{"formula": "cadmium selenide (CdSe)", "sg": "Fm-3m", "case": "(001) face, 8.6 Å film", "xc": "LDA", "calculated band gap E_g [eV]": 0.00, "expt.": "bulk CdSe (P63mc): band gap 1.7 eV (300 K)"}
{"formula": "TlSe-type thallium indium disulfide", "xc": "r²SCAN", "calculated band gap E_g [eV]": 1.24, "expt.": "TlInS2 (layered, C2/c): band gap 2.28 eV (fundamental absorption edge)"}
{"formula": "aluminum antimonide (AlSb)", "case": "(110) face, 8.8 Å film", "xc": "HSE06@PBE", "calculated band gap E_g [eV]": 1.37, "expt.": "bulk AlSb (F-43m): band gap 1.6 eV"}
{"formula": "BaHCl", "sg": "P4/nmm", "xc": "HSE06@PBE", "calculated band gap E_g [eV]": 4.32}